{"formula": "cubic Laves phase LaPt2", "xc": "r2SCAN, corrected for spin-orbit coupling", "E_f [eV atom⁻¹]": -1.14}
{"formula": "triclinic CuWO4", "sg": "P-1, no. 2", "xc": "LAK", "a [Å]": 4.777, "b [Å]": 4.915, "lattice parameter c [Å]": 5.957, "lattice angle α [°]": 88.06, "crystallographic angle β [°]": 81.23, "γ [°]": 86.85, "measured": "a = 4.709, b = 5.845, c = 4.884 Å (triclinic cuproscheelite, powder x-ray diffraction, on the paper's own axes)"}